DFT results

DFT-LDA run on K3SF (Pm-3m) finished: atomic volume = 23.0 Å3/atom
MACE-MPA-0 (machine-learned potential) run on Ba3TiAl2O9 (P-3m1) finished: atomic volume = 12.6 Å3/atom
hybrid DFT (HSE06) run on CaH2 (Fm-3m), -1% biaxial strain in the (001) plane finished: atomic volume = 13.1 Å3/atom; vs measured: unstrained CaH2 (Pnma): volume 12.23 Å³/atom (293 K, diffraction)
SevenNet-0 (machine-learned potential) run on Fe3MnPtNi7 (Pmmm) finished: atomic volume = 11.6 Å3/atom
PET-OMat-S (machine-learned potential) run on Sc2Cu2Ga (P4/mbm) finished: atomic volume = 17.1 Å3/atom
MACE-MPA-0 (machine-learned potential) run on Au5SnAs2 (gold tin arsenide) (Immm) (remark: doubtful: it relaxed to a cell whose proportions differ from the given one's by over 8%) finished: atomic volume = 20.6 Å3/atom
r2SCAN-L run on monoclinic In2Ge2O7 finished: atomic volume = 13.1 Å3/atom; vs measured: volume 12.54 Å³/atom (diffraction)
DFT (PBEsol) run on Fe5Ni4Si3 (iron nickel silicide) (C2/m) finished: atomic volume = 10.6 Å3/atom
DFT (PBEsol) run on Mn2InAl intermetallic (P4/mmm) finished: atomic volume = 14.4 Å3/atom
LDA+SOC run on Zr2WC2 (zirconium tungsten carbide) (P4/mbm) finished: atomic volume = 12.4 Å3/atom
DFT (r2SCAN) run on KNdSe2 (potassium neodymium selenide) (R-3m) (remark: not the ground state; doubtful: the cell isn't fully relaxed) finished: atomic volume = 31.1 Å3/atom
r2SCAN+rVV10 run on Ni4In5 intermetallic (I4/mmm) finished: atomic volume = 16.4 Å3/atom
DFT (r2SCAN) run on HfZr2C2 (hafnium zirconium carbide) (Immm) finished: atomic volume = 15.4 Å3/atom
vdW-DF2 run on InGa2NAs2 (P3m1) finished: atomic volume = 23.4 Å3/atom
rigid-ion Morse (force field) run on spinel Fe2CoO4 (Fd-3m), at a pressure of 6 GPa finished: atomic volume = 10.0 Å3/atom
DFT (PBEsol) run on Mg4TiSnO8 (P-1) finished: atomic volume = 12.2 Å3/atom
DFT (r2SCAN) run on YSc4InN6 (P2/m) finished: atomic volume = 12.2 Å3/atom
DFT (PBEsol) run on MoCoGe (molybdenum cobalt germanide) (P63/mmc), at a pressure of 6 GPa finished: atomic volume = 12.7 Å3/atom
MS0 run on GaAlNAs (Pmm2), Pmm2 ordered phase, 67% dissimilar pairs finished: atomic volume = 16.2 Å3/atom
DFT (PBEsol) run on Rh4Fe intermetallic (R-3m), at a pressure of 12 GPa finished: atomic volume = 12.6 Å3/atom
MACE-MPA-0 (machine-learned potential) run on Ni2VSi (nickel vanadium silicide) (Pmc21) (remark: doubtful: it relaxed to a cell whose proportions differ from the given one's by over 8%) finished: atomic volume = 11.5 Å3/atom
MACE-MPA-0 (machine-learned potential) run on CdCr2VO6 (cadmium chromium vanadium oxide) (R3), +2% [11-20] uniaxial strain finished: atomic volume = 11.2 Å3/atom
BEEF-vdW run on BiMg6Ca3Sb2As3 (P31m) finished: atomic volume = 26.9 Å3/atom
DFT (PBEsol) run on ZrRhP (zirconium rhodium phosphide) (Pnma) finished: atomic volume = 15.0 Å3/atom